We ran GGA-PBEsol on a (101) slab of dicobalt boride (about 8 Å thick) and found that its length of lattice vector a is 4.915 Å, its unit-cell parameter b is 6.460 Å, its average nearest-neighbor distance ⟨dNN⟩ is 2.046 Å and its geometric thickness (center to center of the outermost atoms) is 6.698 Å.
When Cs2PbCl6 (Fm-3m) is measured, a = 10.44 Å (K2PtCl6 type (J1_1)). We ran GGA-PBE on vacancy-ordered double perovskite caesium hexachloroplumbate(IV) and found that its length of lattice vector a is 10.80 Å, its theoretical density is 3.611 g/cm3, its average nearest-neighbor distance ⟨dNN⟩ is 2.847 Å and its smallest interatomic separation is 2.569 Å.
We ran GGA-PBE on a Mn atom occupying a Ti lattice site in HfTiC2 [Pmmn] (1 in 8) (remark: doubtful: a missing or small moment may come from starting with too little spin, or none) and found that its length of lattice vector a is 3.171 Å, its unit-cell parameter b is 4.508 Å, its c lattice constant is 6.324 Å, its average distance from the dopant site to its 6 nearest neighbors is 2.194 Å and its volumetric strain based on volume per atom is -1.039 %.
When Ni2AlAs [Pmn2_1] is calculated with GGA-PBE, the length of lattice vector a is 3.511 Å, the unit-cell parameter b is 5.393 Å, the c lattice constant is 5.730 Å, the theoretical density is 6.712 g/cm3, the average nearest-neighbor distance ⟨dNN⟩ is 2.370 Å and the smallest interatomic separation is 2.346 Å.
As measured, Bi2Te2Se (R-3m) has a = 4.28, c = 29.86 Å (tetradymite type, hexagonal axes) and a density of 7.5 g/cm³ (kawazulite). We ran r2SCAN+D3(BJ) on tetradymite-type Bi2Te2Se and found that its length of lattice vector a is 4.303 Å, its c lattice constant is 30.82 Å, its theoretical density is 7.583 g/cm3, its average nearest-neighbor distance ⟨dNN⟩ is 3.052 Å and its average interlayer spacing is 10.27 Å.
We ran GGA-PBE on HfTiN [Pmn2_1] and found that its length of lattice vector a is 3.150 Å, its unit-cell parameter b is 5.199 Å, its c lattice constant is 5.121 Å, its theoretical density is 9.517 g/cm3, its average nearest-neighbor distance ⟨dNN⟩ is 2.145 Å and its smallest interatomic separation is 2.106 Å.
We ran GGA-PBEsol on Sb substituting for Si (site 2 of 2) in Ge7Si [P3m1] (1 in 6) and found that its length of lattice vector a is 4.017 Å, its c lattice constant is 26.26 Å, its average distance from the dopant site to its 4 nearest neighbors is 2.651 Å and its volumetric strain based on volume per atom is 1.843 %.
Experimentally, W2CoB2 (Immm) has a = 3.177, b = 4.564, c = 7.075 Å (diffraction, on the paper's own axes). When W2CoB2 [Immm] is calculated with GGA-PBEsol, the length of lattice vector a is 3.164 Å, the unit-cell parameter b is 4.528 Å, the c lattice constant is 7.048 Å, the theoretical density is 14.74 g/cm3, the average nearest-neighbor distance ⟨dNN⟩ is 2.093 Å and the smallest interatomic separation is 1.878 Å.
When In4Al2P3Sb3 [Cm] is calculated with r²SCAN, the length of lattice vector a is 15.85 Å, the unit-cell parameter b is 4.281 Å, the c lattice constant is 10.34 Å and the conventional unit-cell parameter β is 106.0 °.
When a Mo atom occupying a Zr lattice site in ZrTi3N4 [Pm-3m] (1 in 4) is calculated with r²SCAN, the length of lattice vector a is 4.327 Å, the average distance from the dopant site to its 6 nearest neighbors is 2.150 Å and the volumetric strain based on volume per atom is -1.514 %.
When a nanosheet of BeSiCS is calculated with GGA-PBE, the length of lattice vector a is 3.237 Å, the average nearest-neighbor distance ⟨dNN⟩ is 1.900 Å, the geometric thickness (center to center of the outermost atoms) is 3.152 Å and the average nearest-neighbor distance around Be (CN = 3) is 1.874 Å.
We ran GGA-PBE on Ti3CN2 [P-3m1] and found that its length of lattice vector a is 3.027 Å, its c lattice constant is 7.413 Å, its theoretical density is 5.184 g/cm3, its average nearest-neighbor distance ⟨dNN⟩ is 2.129 Å and its smallest interatomic separation is 2.124 Å.